Simulation summary

CaGeAs2O8 (C2/m) / r2SCAN (remark: without LO-TO splitting) / top zone-centre optical mode 946 cm-1
A-type yttrium oxide (No. 164) / GAM (remark: without LO-TO splitting) / top zone-centre optical mode 465 cm-1 [lab value: Y2O3 (Ia-3): highest zone-centre phonon = 592 cm⁻¹ (powder, Raman)]
SrCaAlGa (No. 216) / HSEsol (remark: without LO-TO splitting) / top zone-centre optical mode 194 cm-1
TiTa₂W₅ (No. 139) / EAM (force field) (remark: without LO-TO splitting) / top zone-centre optical mode 288 cm-1